Computed values

compound  symmetry  case  method  average volume per atom [Å^3/atom]  experimental value
NiCu<sub>3</sub>  Pm-3m, cubic  -  vdW-DF-cx  11  -
2H-AgGaO<sub>2</sub>  P6<sub>3</sub>/mmc, hexagonal  -  PET-OMAD-S (machine-learned potential)  12  AgGaO2 (Pna21): volume = 13.59 Å³/atom (293 K, diffraction)
delta′-NbN  -  -  r2SCAN  11  volume = 10.55 Å³/atom (diffraction)
TiWRuIr  P4mm, tetragonal  -  MACE-MPA-0 (machine-learned potential)  15  -
delta-HAlO<sub>2</sub>  Pmn2<sub>1</sub>, orthorhombic  -  WC  7  volume = 7.05 Å³/atom (diffraction)
cubic Mg<sub>2</sub>Sn  -  -  r2SCAN  26  volume = 25.73 Å³/atom (diffraction)
tetragonal Ti2MoCN2  I4/mmm, tetragonal  -  LDA  9  -
CdS  Cmc2<sub>1</sub>, orthorhombic  -  PBEsol  25  CdS (F-43m): volume = 24.81 Å³/atom (diffraction)
CuAl2-type Ta<sub>2</sub>Ni  I4/mcm, tetragonal  -  EAM (force field)  15  volume = 15.69 Å³/atom (diffraction)
ZrHg3  Pm-3m  -  LDA  20  volume = 20.79 Å³/atom (diffraction)
ordered Ge<sub>0.5</sub>Si<sub>0.5</sub>C  P-4m2, tetragonal  -  GFN1-xTB (tight binding)  12  -
ordered Hf<sub>0.5</sub>Ti<sub>0.5</sub>N  R-3m, rhombohedral  -  PBEsol  10  -
rutile MgF<sub>2</sub>  -  uniaxial strain ∥ [001]: +2%  LAK  11  unstrained MgF2 (P42/mnm): volume = 10.73 Å³/atom (diffraction)
Heusler HfNi<sub>2</sub>Al  -  -  LDA  13  -
ScInAlN<sub>3</sub>  P3m1, trigonal  -  PBEsol  11  -
YLi<sub>5</sub>  P6/mmm, hexagonal  -  AM05  22  -